Calculations on CoPdCu (P-3m1) (-1.5% biaxial strain in the (0001) plane) with DFT-PBEsol yield a unit-cell parameter a of 2.572 Å, a c-axis lattice parameter of 12.68 Å, a crystallographic density Dx of 10.47 g/cm³, a mean NN distance of 2.537 Å, a smallest first-neighbour distance of copper of 2.502 Å and a longest Cu bond length in the first coordination shell of 2.644 Å.

With DFT-PBE, we obtain for tantalum pentoxide (Ta2O5) (#25) (+1% isotropic strain within the (001) plane) a calculated minimum vertical band gap of 2.687 eV. Experiment gives unstrained Ta2O5 (Amm2) a band gap of 4.0 eV (powder, diffuse reflectance).

With GFN1-xTB (tight binding), we obtain for Ge2Si (#156) a bulk modulus of 74 GPa.

Calculations on Mn2NiAgAl4 (Pmmm) with DFT-PBE yield a crystallographic density Dx of 5.839 g/cm³, a mean NN distance of 2.597 Å, a unit-cell parameter a of 2.798 Å, a unit-cell parameter b of 5.612 Å, a c-axis lattice parameter of 6.962 Å and an average of the 12 shortest interatomic distances from the Ag site of 2.746 Å.